Simulation summary

Formula & Space group & System & Method & Remark & Highest phonon wavenumber at q = 0 (without LO–TO splitting) [1/cm] & observed \\
\hline
Mg$_6$ZnS$_7$ & I$\bar{4}$m2 & - & MACE-MPA-0 (machine-learned potential) & without LO-TO splitting & 399 & - \\
TlLi$_3$H$_8$N$_4$ & I$\bar{4}$ & - & PET-OMAD-S (machine-learned potential) & without LO-TO splitting & 3396 & - \\
In3Ga2BN6 & P3m1 & - & GFN1-xTB (tight binding) & without LO-TO splitting & 972 & - \\
B2 TiFe & - & - & r²SCAN & without LO-TO splitting & 259 & - \\
CaCu2Si2 & I4/mmm & - & PBEsol & without LO-TO splitting & 406 & - \\
CsKO & F$\bar{4}$3m & +0.8% biaxial strain in the (111) plane & LDA & without LO-TO splitting & 201 & - \\
hcp iron & - & +3% uniaxial strain along [11-20] & PBE & doubtful; without LO-TO splitting & 323 & - \\
zirconia (ZrO$_2$) & Fm$\bar{3}$m & on the lattice of CeO2 & PBEsol & without LO-TO splitting & 417 & unstrained ZrO2 (monoclinic, P21/c): highest zone-centre phonon = 753 cm⁻¹ (powder, Raman spectroscopy) \\
MgCo6Si6 & P6/mmm & - & SevenNet-l3i5 (machine-learned potential) & without LO-TO splitting & 481 & - \\
TiSiC$_2$ & P6$_3$mc & - & PET-MAD-S 1.6 (machine-learned potential) & without LO-TO splitting & 840 & - \\
YAl2 & Fd-3m & at 2 GPa & r²SCAN & without LO-TO splitting & 407 & - \\
La$_3$TiAl$_2$O$_9$ & Cmmm & - & MACE-MPA-0 (machine-learned potential) & without LO-TO splitting & 691 & - \\
ordered CdS$_{0.5}$Se$_{0.5}$ & P$\bar{6}$m2 & +2.4% biaxial strain in the (0001) plane & r²SCAN & without LO-TO splitting & 209 & - \\
Ga$_3$As$_2$Sb & P3m1 & - & PBE & without LO-TO splitting & 246 & - \\
Al3PAs2 & Imm2 & -1% uniaxial strain along [010] & PBEsol & without LO-TO splitting & 421 & - \\
cubic barium zirconate & - & - & PBE & without LO-TO splitting & 469 & highest zone-centre phonon = 516 cm⁻¹ (cubic perovskite, single crystal, infrared reflectivity with Kramers-Kronig analysis) \\